Simulation summary

[rVV10] monoclinic C₂H₆N₄Se₂ (P2₁/c, #14): E_f = 0.06 eV per atom
[DFT (LDA)] tetragonal magnesium lanthanum iridium germanide (MgLaIrGe₂) (I4̄m2, #119): density of states within about 0.2 eV of the Fermi energy = 0.490 states/eV per atom
[HSE06@PBE] m-HfO₂: theoretical E_gap = 5.90 eV [expt.: band gap 5.8 eV (monoclinic)]
[DFT-r2SCAN] orthorhombic Nb₂Ni intermetallic (Fmmm, #69), Fmm2 order: mean atomic volume = 15.4 A^3/atom
[GLLB-SC] tetragonal SiGeO₄ (I4̄, #82), +1.8% shear strain between [100] and [001]: me* = 0.62 m_0
[r²SCAN+rVV10] rhombohedral ScGe₃BiTe₆ (R3m, #160), at 2 GPa (remark: doubtful: the average over energy may be far from the value at the Fermi level itself, and can even change the other way): density of states within about 0.4 eV of the Fermi energy = 0.313 states/eV per atom
[WC] monoclinic strontium calcium tin sulfide (Sr₄CaSnS₆) (C2/m, #12) (remark: doubtful): hole effective mass (harmonic mean over directions) = 2.242 m_0
[PET-OMat-S (machine-learned potential)] B19 TiAu (Pmma, #51), -1.5% uniaxial strain along [010]: mean atomic volume = 17.0 A^3/atom [expt.: unstrained TiAu (Pm-3m): volume 17.23 Å³/atom (diffraction)]
[ωB97X] monoclinic barium gallium tin arsenide (Ba₂GaSnAs) (P2₁/m, #11): theoretical E_gap = 4.22 eV
[DFT-HSE06] tetragonal KSrBi intermetallic (P4/nmm, #129): me* = 0.17 m_0
[GFN1-xTB (tight binding)] monoclinic Ge₄SiC₅ (Cm, #8), +0.5% uniaxial strain along [010]: mean atomic volume = 12.6 A^3/atom
[DFT-r2SCAN] trigonal barium strontium silver phosphide (BaSrAg₂P₂) (P3̄m1, #164): mean atomic volume = 24.7 A^3/atom